DFT results

Q: What does r²SCAN+rVV10 give for ScIrS3 [P21/m]?
A: The density is 5.75 g/cm³, the energy above competing phases is 88 meV/atom and the cohesive energy is 5.49 eV/atom.

Q: What does r²SCAN+U give for orthorhombic Ti3SiO6 [#29]?
A: The volume is 10.6 Å³/atom.

Q: What does r²SCAN+rVV10 give for orthorhombic Ag2SnTe3 [#71]?
A: The density is 7.58 g/cm³, the energy above competing phases is 28 meV/atom, the cohesive energy is 3.02 eV/atom and the states at Fermi level is 0.51 per eV per atom.

Q: What does r2SCAN meta-GGA give for GaAl4N5 [Pmmm]?
A: The formation energy is -1.12 eV/atom.

Q: What does r²SCAN+DMFT at 600 K with a fixed double counting give for tetragonal Mn2FeGe [#119] (double counting: fixed, kelvin: 600)?
A: The magnetic ions' share of the states at the poorer edge of the gap by DMFT, taken as 0 if there is no gap or a wide band sets it is 0.00 %.

Task: estimate the r2SCAN meta-GGA result for triclinic SrNbVO6 [#2].
Answer: density 4.32 g/cm³, energy above competing phases 40 meV/atom and cohesive energy 6.27 eV/atom

Task: estimate the r2SCAN meta-GGA result for LiNi2O4 spinel.
Answer: density 4.87 g/cm³, energy above competing phases 20 meV/atom, cohesive energy 4.50 eV/atom and states at Fermi level 0.47 per eV per atom

Task: estimate the r²SCAN+U result for rhombohedral InCrO2 [#166].
Answer: largest atomic moment 2.44 μB, magnetisation 0.00 T, size of the spin polarisation at Fermi level 0.00 % and lead of parallel spins over the best other order -7.1 meV per magnetic atom

Q: What does HSE06 with spin-orbit coupling give for trigonal Zn2SnSbAsTe [#156]?
A: The band gap by HSE06 with spin-orbit coupling is 0.04 eV.

Task: estimate the HSE06 hybrid DFT result for monoclinic WB2O5 [#14].
Answer: calculated least direct gap 1.79 eV and calculated band gap with spin-orbit coupling 1.66 eV

Task: estimate the r²SCAN+rVV10 result for trigonal CoC [#156].
Answer: density 6.24 g/cm³, energy above competing phases 67 meV/atom, cohesive energy 6.28 eV/atom and states at Fermi level 0.36 per eV per atom

Task: estimate the r2SCAN meta-GGA result for cubic KW4O12 [#229].
Answer: density 7.15 g/cm³, energy above competing phases 38 meV/atom, cohesive energy 6.25 eV/atom and states at Fermi level 0.12 per eV per atom

Task: estimate the r²SCAN+DMFT at 600 K, paramagnetic result for trigonal LiSr6Ca4Cr6O26 [#147] (double counting: following, bands: r2scan, kelvin: 600).
Answer: paramagnet's gap by DMFT 0.0 eV, paramagnet's largest lasting local moment along one axis by DMFT 0.79 μB and largest instantaneous local moment along one axis by DMFT 1.72 μB

Task: estimate the r²SCAN+U result for triclinic Li4Pb3Ni3Nb2O16 [#1].
Answer: formation energy -1.83 eV/atom

Task: estimate the r2SCAN meta-GGA result for tetragonal Ti3Mn4Al [#123].
Answer: net magnetic moment 0.85 μB/atom

Q: What does vdW-DF3-opt2 give for NaCl-type SnSe?
A: The volume is 27.2 Å³/atom.
When it is measured, the volume is 27.27 Å³/atom (diffraction).

Q: What does PBEsol+DMFT at 600 K with a fixed double counting give for cubic Y8CoPd7Sb8 [#216] (double counting: fixed, bands: pbesol, kelvin: 600)?
A: The magnetic ions' share of the states at the poorer edge of the gap by DMFT, taken as 0 if there is no gap or a wide band sets it is 0.00 %.

Q: What does r2SCAN meta-GGA give for triclinic BaAg2MnO6 [#1]?
A: The volume is 14.8 Å³/atom.

Task: estimate the r2SCAN meta-GGA result for orthorhombic VPdSi [#62].
Answer: density 7.21 g/cm³, energy above competing phases 56 meV/atom, cohesive energy 5.06 eV/atom and states at Fermi level 0.10 per eV per atom

Q: What does r2SCAN meta-GGA give for monoclinic K2Ba2SCl4 [#8]?
A: The formation energy is -2.49 eV/atom.

Q: What does HSE06 hybrid DFT give for hexagonal BaMnRuH6 [#186]?
A: The mean altermagnetic splitting in HSE06 is 0.004 eV.

Q: What does anisotropic Eliashberg theory in r²SCAN give for tetragonal Hf2TiNbGa2 [#115]?
A: The superconducting temperature by anisotropic Eliashberg theory in r2SCAN is 1.7 K.

Q: What does r²SCAN+rVV10 give for hexagonal Au2ZrOSe4 [#194]?
A: The net magnetic moment is 0.00 μB/atom.

Task: estimate the r2SCAN meta-GGA result for the (110) surface of Hf3Mn3C [Fd-3m].
Answer: surface energy 2.33 J/m2